First-principles data

RuIr2 in Immm, (031) surface | r²SCAN | surface energy σ 2.63 J/m²
Lu2Sn2O7 in Fd-3m, neutral O vacancy | r²SCAN | vacancy-induced Δμ_tot 0.00 Bohr magnetons
YBCO (Ba2YCu3O7) | r2SCAN+rVV10 | volume per atom 13.1 Å³/atom [expt.: volume 13.24 Å³/atom (diffraction)]
L12 FeNi3 in #221 | r²SCAN | minimum swap energy ΔE_swap over pairs of unlike atoms 0.74 eV
(112) TaNb2Au surface in #65 | r²SCAN | surface energy σ 2.14 J/m²
ordered InAs0.5P0.5 in #115 | HSE06 | calculated direct band gap 0.89 eV | calculated E_gap with SO coupling 0.80 eV
Al10Ge2O19 in #1 | HSE06 | calculated direct band gap 4.34 eV
ordered Sc0.5Ga0.5N in #156 | HSE06 | calculated bandgap energy 3.71 eV
CaMgGeO4 in #62 | r²SCAN | ρ 3.73 g/cm³ | energy above the convex hull of competing phases 2 meV atom⁻¹ | cohesive energy 5.39 eV/atom
ordered CdTe0.2S0.8 in #156, element: S | r2SCAN, initial state alone | mean initial-state EB(S 2p3/2) 161.43 eV | initial-state ΔEB of S 2p3/2 (max − min over sites) 0.43 eV
Al4GeTe4 in #82 | r2SCAN+rVV10 | bulk modulus B 41 GPa
ordered Ga0.5Al0.5Sb0.5As0.5 in #160 | HSE06 | calculated bandgap energy 0.22 eV
(001) Hf3AlGe5 surface in #38 | r²SCAN | surface energy σ 1.21 J/m²
(11-20) Ag3NSeO3 surface in #161 | r²SCAN | χ (semilocal DFT) 4.34 eV | ionisation energy I at the semilocal level 5.44 eV
AgHg2BSe4 in #82 | r2SCAN+rVV10 | ρ 7.31 g/cm³ | energy above the convex hull of competing phases 49 meV atom⁻¹ | cohesive energy 2.88 eV/atom
Hf3Mn2Ga6 in Pmmn, (011) surface | r²SCAN | surface energy σ 1.53 J/m²
Sm2(SeO3)3 in #2 | r2SCAN+D4 (remark: 4f moments left out) | net magnetization 0.00 μ_B/atom
MgTiGa2 in #123 | r²SCAN | ρ 5.27 g/cm³ | energy above the convex hull of competing phases 90 meV atom⁻¹ | cohesive energy 3.30 eV/atom | DOS at the Fermi level 0.43 per eV per atom
Ag2ZnSiTe3S in #8 | r²SCAN | bulk modulus B 50 GPa
Sc2SbTe in P63/mmc | r²SCAN | modulus of elasticity in shear 41 GPa | modulus of elasticity 104 GPa
(110) Fe2Co3 surface in #139 | RPBE | DFT (RPBE) adsorption energy for H* -0.45 eV
HfTi2N2 in #71 | PBEsol | modulus of elasticity in shear 141 GPa | modulus of elasticity 348 GPa
Sm8ZrPd7Sb16 in #119 | r²SCAN | ρ 8.43 g/cm³ | energy above the convex hull of competing phases 64 meV atom⁻¹ | DOS at the Fermi level 0.57 per eV per atom
RbYMnWO6 in P21 | r2SCAN+U+rVV10 | ρ 6.11 g/cm³ | energy above the convex hull of competing phases 22 meV atom⁻¹
Nb2Be3Si in #69, F_i defect | r²SCAN | binding energy of a single interstitial F atom 0.56 eV | V(host + one F atom) − V(host) 9.1 Å3 | change in total magnetization of the cell upon insertion of one F atom 0.00 Bohr magnetons
ZrSnO3 in #148, Mg_i defect | r2SCAN+rVV10, against HSE06's band edges | position of the defect's donor level below E_CBM 1.61 eV | energy separation between the deepest defect level and the nearest band edge 1.34 eV
Gd3ScMo6O24 in P1 | r²SCAN | bulk modulus B 67 GPa
Np3Ni8Zn in #166 | r²SCAN | volume per atom 14.4 Å³/atom
příbramite (CuSbSe2) in #62 | DD-r2SCANH with spin-orbit coupling | DD-r²SCANH Eg(min. direct) − Eg(fundamental) 0.04 eV
MgPd5S in P4/mmm | r²SCAN | heat of formation -0.45 eV/atom
La4Ti3O12 in #148 | r²SCAN | volume per atom 12.3 Å³/atom [expt.: volume 12.33 Å³/atom (diffraction)]
KGd(CO3)2 in #156 | r²SCAN | largest site-resolved magnetic moment 6.88 Bohr magnetons | saturation magnetic polarisation Js 0.00 T | energy of the lowest non-ferromagnetic order relative to the ferromagnetic state -1 meV per magnetic atom